Computed values

[rigid-ion Morse (force field)] K2NiF4-type Ba₂ZrO₄, -3% strain applied along the [110] axis: volume = 16.8 Å³ per atom; vs lab value: unstrained Ba2ZrO4 (I4/mmm): volume = 17.16 Å³/atom (diffraction)
[DFT-PBEsol] AgCu₃O₂ (R-3m, #166): hole effective mass (harmonic mean over directions) = 0.482 mₑ, VRH shear modulus G = 10.62 GPa, polycrystalline Young's modulus (Hill) = 30.64 GPa, C11 = 108.4 GPa, C12 = 69.39 GPa
[PBE+U] Co₂OF₃ (Imma, #74): ΔHf = -2.02 eV/atom
[GW (G0W0@PBE)] SiGe (Pmm2), +1.5% biaxial strain in the (001) plane: calculated min. direct gap = 0.795 eV
[SevenNet-0 (machine-learned potential)] YFe₃GaBi (P-6m2, #187), +3% strain applied along the [1-100] axis: volume = 18.0 Å³ per atom
[SevenNet-l3i5 (machine-learned potential)] VCoSi (F-43m, #216), (001) biaxial strain, ε = -3%: strain energy = 12.22 meV/atom, average of the two in-plane principal stresses (tension taken as positive) = -4.540 GPa
[GLLB-SC] CsSnClIBr (P4/mmm), -2.4% uniaxial strain along [100]: calculated min. direct gap = 0.490 eV
[DFT-PBEsol] Li₄NbCu₃O₈ (C2/m, #12), (001) biaxial strain, ε = +4.5% (remark: doubtful): magnetic moment per atom = 0.18 Bohr magnetons per atom
[MACE-MPA-0 (machine-learned potential)] Ti₃Ta₃Al₂C₄ (P-3m1, #164), (0001) biaxial strain, ε = -1.2%: strain energy = 5.161 meV/atom, average of the two in-plane principal stresses (tension taken as positive) = -5.454 GPa
[LAK] ordered Ta₀.₂₅Nb₀.₇₅N (C2/m, #12): DOS near EF (about ±0.2 eV) = 0.347 states/eV per atom
[DFT-r2SCAN] fcc nickel: magnetic moment per atom = 0.72 Bohr magnetons per atom; vs lab value: saturation moment per atom = 0.6 μB (bulk)
[DFT-PBE] HfSi₅N₈ (Pm, #6): crystallographic density Dx = 4.389 g/cc, mean nearest-neighbour distance = 1.761 Å, cell length a = 7.831 Å, b-axis lattice constant = 3.005 Å, unit-cell edge length c = 7.873 Å, conventional unit cell angle β = 118.4 °
[DFT-PBE] tetragonal chromium monoboride, -1.5% strain applied along the [100] axis: DOS near EF (about ±0.2 eV) = 0.507 states/eV per atom
[DFT-PBEsol] SbNbTe₄, isolated sheet, uniaxial strain of +3% in the sheet plane, transverse to the shortest primitive vector, no Poisson relaxation: DOS near EF (about ±0.2 eV) = 0.674 states/eV per atom, uniaxial stress (tension positive) = 1.115 N/m
[DFT-PBEsol] ordered Ga₀.₂₅Al₀.₇₅N (P-43m, #215): ΔHf = -1.28 eV/atom
[DFT-r2SCAN] Ge₂Sb₂S₂Te₃ (Cm, #8): volume = 30.1 Å³ per atom